Computed values

Within DFT (PBEsol), TaNbW₂Mo₂ [Amm2] ((100)-plane biaxial strain: +0.8%) is found to have a computed band gap Eg of 0.00 eV.

BaSrHfNbO₆ [F-43m] was studied in WC, where its computed band gap Eg equals 0.00 eV.

When InSe (R3m) is measured, the formation enthalpy is -118 kJ/mol (at 298 K). Within PBE+D3(BJ), γ-indium(II) selenide [R3m] is found to have a ΔEf of -0.48 eV/atom.

Within DFT (PBEsol), Mg₆S₅Se [P3m1] is found to have a ΔEf of -1.38 eV/atom.

In experiments on CuGaO2 (R-3m), the density is 6.034 g/cm³ (X-ray). copper(I) gallium oxide [P4mm] was studied in r2SCAN+rVV10, where its cell length a equals 3.911 Å, its lattice parameter c equals 3.145 Å, its crystallographic density Dx equals 5.706 g/cc and its avg. NN distance rNN equals 1.977 Å.

A two-dimensional structure of Hf₃S₄Se₂ (uniaxially strained in-plane by +1%, normal to a shortest lattice vector, remaining dimensions unchanged) was studied in DFT (PBE), where its computed band gap Eg equals 0.96 eV.

beta-trisilicon tetranitride was studied in DFT (PBEsol), where its harmonic mean of the directional hole effective masses equals 0.980 mₑ.

Within PBE+U, MnPd₃O₄ [Pm-3n] is found to have a volume of 12.0 Å^3/atom.

ZnV2O4 [I41/a] was studied in PBE+U, where its cell length a equals 6.091 Å and its lattice parameter c equals 8.485 Å.

A two-dimensional structure of tin(II) sulfide (+3.2% uniaxial strain along the shortest lattice vector) was studied in DFT-LDA (remark: doubtful: the k-points may have missed a band edge, or a crossing of bands), where its ionization energy equals 4.85 eV.

Experiment gives unstrained PbTe (cubic, Fm-3m) a density of 8.164 g/cm³ (298 K). Within DFT (PBEsol), rocksalt lead(II) telluride ((001)-plane biaxial strain: +2%) is found to have a crystallographic density Dx of 8.001 g/cc, an avg. NN distance rNN of 3.217 Å, a shortest bond length from Te to its first coordination sphere of 3.217 Å, a first-shell Te bond distance (max.) of 3.286 Å and an out-of-plane strain ε⊥ for the (001) orientation of -0.154 %.

Hf₂Ti₃N₅ [R-3m] was studied in RPBE, where its DOS near EF (about ±0.2 eV) equals 0.389 states/eV per atom.

In the lab, LaSe (Fm-3m) shows a volume of 27.82 Å³/atom (diffraction). Within DFT (PBE), B1 lanthanum monoselenide is found to have a volume of 28.4 Å^3/atom.

TiGe2O6 [C2] (+2.25% biaxial strain in the (001) plane) was studied in DFT (PBEsol), where its volume equals 15.7 Å^3/atom.

zincblende gallium(III) antimonide [F-43m] was studied in PBE+D3, where its volume equals 29.3 Å^3/atom.

lithium gallium ditelluride [R3m] was studied in PET-OMat-S (machine-learned potential), where its elastic constant C44 equals 8.31 GPa, its Poisson's ratio νH in the Hill approximation equals 0.310, its polycrystalline longitudinal sound velocity equals 2.915 km s⁻¹, its transverse elastic wave velocity in the polycrystal equals 1.530 km s⁻¹ and its elastic-constant Debye temperature TD equals 162.5 K.